Computed values

AuSn8Sb (space group C222) / revTPSS / calculated band gap Eg: 0.00 eV
HfZr₂NbO₈ (space group P4̄m2, no. 115) / LAK (remark: doubtful) / N(E) within ~0.4 eV of EF: 0.253 states/eV per atom
AgVF₆ (space group P4₂nm, no. 102) / r²SCAN / maximum atom-resolved spin moment: 0.000 Bohr magnetons
HfZr₂CrN₄ (space group P4mm, no. 99) / GGA-PBE (remark: not the ground state) / formation enthalpy: -1.41 eV per atom
TiNi₂Zn (space group Pmmm, no. 47) / GGA-PBE / formation enthalpy: -0.36 eV per atom
ferroelectric orthorhombic zirconia, biaxially strained by +2% in the (001) plane / r²SCAN (remark: doubtful) / conduction-band effective mass: 2.34 m_e
In₃AlAs₄ (space group Pmm2, no. 25) / GGA-PBE / average volume per atom: 28.0 Å³/atom
AlSb (space group F-43m) / DFT-LDA (remark: without LO-TO splitting) / ω_max(Γ): 322 cm⁻¹ [experiment: highest zone-centre phonon 319 cm⁻¹ (infrared reststrahlen reflectivity)]